Calculations on the ZnGeN2 (11-20) surface (space group P3m1, No. 156) (9.5 Å thin film) with PBE yield an electron affinity of 4.97 eV. With AM05, we obtain for the (100) surface of Mg5SSe3Te (space group Imm2) (4.3 Å film) an electron affinity of 2.78 eV. With HSE06, we obtain for the CdSb (001) surface (space group Pbca, No. 61) (8.5 Å thin film) an electron affinity of 3.69 eV. Calculations on the PbSnSeTe (11-20) surface (space group R3m, No. 160) (6.6 Å thin film) with PBE yield an electron affinity of 4.04 eV. Calculations on the HfZrO4 (100) surface (space group Pmmn, No. 59) (7.2 Å thin film) with HSE06@PBE yield an electron affinity of 1.69 eV. Calculations on the SrCaTe2 (110) surface (space group P4/mmm, No. 123) (9.7 Å thin film) with LDA yield an electron affinity of 2.98 eV. With HSEsol, we obtain for a neutral Sb vacancy in a sheet of Sb2SeTe2 (35-atom cell) (remark: doubtful) an electron affinity of 5.30 eV. With optB88-vdW, we obtain for a two-dimensional structure of Janus SnSSe (space group P3m1, No. 156) (1L nanosheet) (remark: doubtful) an electron affinity of 5.67 eV. With HSE06@PBE, we obtain for the alpha-quartz GeO2 (0001) surface (7.5 Å thin film) an electron affinity of 4.77 eV. Calculations on a sheet of Hf2Se3S3 (space group Pm) (3 layers) with r2SCAN+D3(BJ) (remark: doubtful) yield an electron affinity of 5.90 eV. Calculations on a sheet of Hf2TiS6 (space group C2/m) (2 layers) with r2SCAN yield an electron affinity of 5.66 eV. With PBE+D3(BJ), we obtain for a two-dimensional structure of SnBiSbS4 (remark: doubtful) an electron affinity of 5.32 eV. Calculations on the rutile HfO2 (110) surface (space group P4_2/mnm, No. 136) (6.9 Å thin film) with r2SCAN+rVV10 yield an electron affinity of 3.31 eV. Experiment gives HfO2 (phase not stated) an electron affinity of 2.5 eV. With HSE06@PBE, we obtain for a two-dimensional structure of orthorhombic GeS (1L nanosheet) an electron affinity of 3.03 eV. Measurements on GeS (Pnma) find an electron affinity of 4.11 eV (photoemission ionisation energy minus band gap). Calculations on the (100) surface of β-GaAlO3 (space group C2/m) (11.8 Å film) with WC yield an electron affinity of 4.18 eV. Calculations on the (11-20) surface of InGaN2 (space group P3m1) (8.4 Å film) with PBEsol yield an electron affinity of 4.70 eV.